First-principles data

[DFT-r2SCAN] SnYb2 [#194], neutral Xe interstitial (Xe_i), 36-atom host supercell: density of states within about 0.4 eV of the Fermi level = 0.158 states/eV per atom
[HSE03] La3BiO [R-3m]: density of states within about 0.4 eV of the Fermi level = 0.926 states/eV per atom
[DFT-HSE06] BiMoTi4 [#12], (010) slab, slab thickness = 3.4 Å: density of states within about 0.2 eV of the Fermi level = 1.069 states/eV per atom
[sX-LDA] potassium hexabromotellurate (K2TeBr6) [#14]: calculated widest gap near the Fermi level = 2.778 eV, calculated gap between filled and empty levels = 2.778 eV [observed: optical gap = 2.17 eV (optical)]
[DFT-HSE06] Zn2BeTe3 [#156], (11-20) slab, slab thickness = 8.4 Å: calculated smallest direct gap = 2.969 eV
[evGW0@r²SCAN] RbH3O2 [Cmc21], Cs substituting for Rb, 1 in 6: calculated widest gap near the Fermi level = 7.306 eV, calculated gap between filled and empty levels = 7.306 eV
[DFT-PBEsol] PdRh2Ru [#123]: bulk modulus = 276 GPa
[DFT-PBEsol] Ba2SrInO [P4/mmm], Y substituting for Ba, 1 in 12: density of states within about 0.4 eV of the Fermi level = 0.618 states/eV per atom
[vdW-DF-cx] Rh2AlGaGe [Cm]: density of states within about 0.4 eV of the Fermi level = 0.457 states/eV per atom
[DFT-r2SCAN] Ta4Mo [R-3m], (0001) surface, 14.1 Å film: surface energy = 3.5 J/m²
[DFT-PBEsol] In2Ta3Se6 [#155], (10-11) slab, slab thickness = 10.1 Å: surface energy = 1.0 J/m²
[PET-OMat-S (machine-learned potential)] Ti4GeN2 [#63], Zr on the Ti site (ZrTi) (14-fold site), substitution level 1/24: substitution energy = 0.4 eV
[DFT (LDA)] ScNaS2 [#166], (11-20) slab, slab thickness = 5.6 Å: electron affinity = 3.7 eV
[r²SCAN+SOC] MgZrZn2 [P4/mmm]: density of states within about 0.2 eV of the Fermi level = 0.481 states/eV per atom, mean Fermi velocity = 5.455 10⁵ m/s
[PET-MAD-S 1.6 (machine-learned potential)] ScZr2Zn3 [P4/mmm], (110) surface, 9.3 Å film: surface energy = 1.8 J/m²
[DFT-PBEsol] CaSnO3 [R-3], (11-20) surface, 8.3 Å film: surface energy = 1.2 J/m²
[DFT-r2SCAN] Ir4Bi3AsS4 [R3]: calculated band gap = 0.9 eV
[r²SCAN+SOC] In2CuLa [#63], (110) slab, slab thickness = 8.3 Å: surface energy = 1.0 J/m²
[r²SCAN+rVV10] RhCuSiS4 [#74], Ir on the Rh site (IrRh), substitution level 1/4: substitution energy = 0.3 eV
[DFT-PBEsol] Ni5PdCo [#160], (11-20) slab, slab thickness = 6.3 Å: mean distance to the nearest neighbour = 2.373 Å, distance between the film's outermost nuclei = 5.549 Å, shortest distance between two atoms = 2.297 Å
[DFT-r2SCAN] PdAg3 [P63/mmc], neutral Ag-on-Pd antisite, 24-atom cell: mean outward shift of the defect site's first shell of neighbours = 0.014 Å, largest shift of a host atom = 0.016 Å
[MGGAC] TaIrZn2 [F-43m] (remark: doubtful: the gap is so narrow that the bands may be inverted): mean electron effective mass = 0.76 electron masses
[optB86b-vdW] ZrSHBr, neutral S-on-Br antisite in a sheet, 48-atom cell (remark: doubtful): work function = 6.8 eV
[DFT-HSE06] SnMgO2 [#40], (100) slab, slab thickness = 14.5 Å: surface energy = 0.6 J/m²
[DFT (LDA)] WNa3O3F3 [#146]: volume = 13 Å³ per atom
[DFT-r2SCAN] rhombohedral KNbO3 [R3m], S substituting for O, 1 in 21: substitution energy = 3.9 eV
[DFT-HSE06] ordered Mg0.5Cd0.5S [#59], As on the S site (AsS) (next to 4 Cd and 2 Mg), substitution level 1/16: calculated widest gap near the Fermi level = 1.543 eV, calculated gap between filled and empty levels = 0.000 eV
[DFT (LDA)] Nb4Ta5Zr [#123], (101) slab, slab thickness = 9.7 Å (remark: doubtful: it includes the strain energy of another functional's geometry): surface energy = 2.8 J/m²
[SOGGA] NpAsSe [#129], neutral missing Np atom (VNp), 24-atom host supercell: density of states within about 0.4 eV of the Fermi level = 1.754 states/eV per atom, spin polarisation near the Fermi level = 85.23 %, net spin moment of the cell = 22.61 μB, largest spin moment on one atom = 3.375 μB
[DFT-HSE06] Ag3CrS4 [#42]: calculated band gap = 0.0 eV
[DFT-PBEsol] La2Ru2SnSi [P4mm]: volume = 23 Å³ per atom
[LDA+SOC] Au6HfMg5 [#2], neutral missing Mg atom (VMg) (site 3 of 3), 24-atom host supercell: density of states within about 0.4 eV of the Fermi level = 0.393 states/eV per atom